First-principles data

[PBEsol+D3] orthorhombic Mg2ZnSTe2 (Imm2) (remark: without LO-TO splitting): top optical phonon = 347 cm-1
[PBEsol] tetragonal KTaN2 (I-42d) (remark: without LO-TO splitting): top optical phonon = 1027 cm-1
[r²SCAN] BaAuSn (P-6m2) (remark: doubtful: it relaxed to a cell whose proportions differ from the given one's by over 8%; without LO-TO splitting): top optical phonon = 137 cm-1
[r²SCAN] hexagonal KCaAt3 (P63/mmc): energy of formation = -1.75 eV/atom
[r2SCAN+D4] tetragonal LiSr2AuO4 (P4/mmm): lowest optical phonon at the zone centre (negative if imaginary) = 105.2 cm⁻¹, mean electronic relative permittivity = 4.065, long-wavelength refractive index (mean over directions) = 2.016
[RPA@r2SCAN] monoclinic CuInSO (C2/m): energy of mixing from CuInO2 and CuInS2 in the R-3m structure = 55.28 meV/atom
[PBEsol] hexagonal InBr2I (P63/mmc): elastic constant C44 = -1.75 GPa
[HLE17] orthorhombic HfSi2C3 (Pmm2): hole mass (harmonic mean over directions) = 1.075 m_e
[PBEsol+D3] Mg2Al2Se3Te2 (P-3m1): hole mass (harmonic mean over directions) = 0.812 m_e
[HSE06] monoclinic In4NSbPAs (Cm): volume = 25.2 Å³/atom
[r²SCAN] orthorhombic InB3Sb2As2 (Amm2), -4.5% equibiaxial strain in (001): volume = 18.3 Å³/atom
[r²SCAN] trigonal SrCaAu2Ga2 (P-3m1): volume = 23.2 Å³/atom
[r²SCAN] monoclinic Ag2MgSiO4 (C2/m) (remark: doubtful): hole mass (harmonic mean over directions) = 1.048 m_e
[HSE06] B1 ZrC, -1.5% equibiaxial strain in (110): calculated band gap = 0.00 eV
[WC] tetragonal Pd2AgSn (P4/mmm), cell parameters taken from Au2AgSn (remark: doubtful): mean Fermi velocity = 6.808 10⁵ m/s
[PBEsol] rhombohedral CsK2InCl6 (R3), -2% equibiaxial strain in (0001): energy relative to the unstrained cell = 2.064 meV/atom, mean in-plane stress, positive in tension = -0.487 GPa
[optB88-vdW] VIr2Rh (P4/mmm), +2% biaxial strain in the (110) plane (remark: without LO-TO splitting): top optical phonon = 195 cm-1
[r²SCAN] orthorhombic Ti4C3 (Cmmm): density = 4.690 g/cm³, mean distance to the nearest neighbour = 2.116 Å, lattice constant a = 6.119 Å, lattice constant b = 8.601 Å, lattice constant c = 3.061 Å, mean distance from the Ti site to its first shell of neighbours = 2.142 Å
[rev-vdW-DF2] monoclinic SrY2F8 (C2/m), uniaxially strained by -0.5% along [001]: volume = 13.4 Å³/atom
[SG4] trigonal RbYTe2 (P-3m1): hole mass (harmonic mean over directions) = 0.311 m_e, shear modulus (Hill average) = 16.24 GPa, Young's modulus (Hill average) = 41.04 GPa, elastic constant C11 = 49.17 GPa, elastic constant C12 = 19.22 GPa
[HSE12] trigonal SnGe2 (P-3m1): density of states within about 0.2 eV of the Fermi level = 0.017 states/eV per atom
[GFN1-xTB (tight binding)] pyrite-type SiN2, -1.2% equibiaxial strain in (001): energy relative to the unstrained cell = 5.339 meV/atom, mean in-plane stress, positive in tension = -9.504 GPa
[PBEsol] monoclinic CsHF (C2/m), under an applied pressure of 1.5 GPa: calculated band gap = 5.58 eV
[r²SCAN] orthorhombic NiAu2CuSn2 (Immm), uniaxially strained by +2.25% along [001]: lattice constant a = 3.911 Å, lattice constant b = 4.174 Å, lattice constant c = 13.01 Å, density = 11.78 g/cm³, mean distance to the nearest neighbour = 2.692 Å, shortest distance from Ni to its first shell of neighbours = 2.735 Å
[r²SCAN] ZnAl2O4 spinel (Fd-3m), -1.5% equibiaxial strain in (001): mean lattice thermal conductivity at 300 K = 31.53 W/(m K), lattice thermal conductivity across the c axis at 300 K = 31.62 W/(m K), lattice thermal conductivity along the c axis at 300 K = 31.35 W/(m K), mean lattice thermal conductivity at 300 K with a single isotope of each element = 32.49 W/(m K); vs observed: unstrained ZnAl2O4 (Fd-3m): thermal conductivity = 27.3 W/(m K) (ceramic, 97.0% dense, xenon flash)
[PBEsol] rhombohedral LaAsO3 (R3m): bulk modulus = 52 GPa
[BEEF-vdW] trigonal Pt7Ni2 (P-31m), under an applied pressure of 7.5 GPa: net moment = 0.40 μB/atom
[PBEsol] tetragonal Ti3Ir2Pd (P4/mmm): resistivity times mean free path, ρλ (in the basal plane) = 6.961 10⁻¹⁶ Ω m², resistivity times mean free path, ρλ (along c) = 13.49 10⁻¹⁶ Ω m², Poisson's ratio (Hill average) = 0.346, longitudinal speed of sound in a polycrystal = 5.153 km/s, transverse speed of sound in a polycrystal = 2.499 km/s, elastic Debye temperature = 340.6 K
[PBEsol] triclinic La5YSc2O12 (P1): volume = 15.7 Å³/atom
[r²SCAN] zinc-blende GaN (F-43m), under an applied pressure of 3 GPa: calculated band gap = 2.22 eV; vs observed: GaN (zincblende, F-43m) at ambient pressure: band gap = 3.3 eV (0 K, direct)
[r²SCAN] TaNiSi (C2/m): density of states within about 0.2 eV of the Fermi level = 0.438 states/eV per atom, Drude plasma energy (mean over directions) = 3.735 eV, resistivity times mean free path, ρλ (mean over directions) = 15.12 10⁻¹⁶ Ω m²
[PBEsol] wurtzite AlSb (P63mc), -0.75% equibiaxial strain in (0001) (remark: without LO-TO splitting): top optical phonon = 322 cm-1; vs observed: unstrained AlSb (F-43m): highest zone-centre phonon = 319 cm⁻¹ (infrared reststrahlen reflectivity)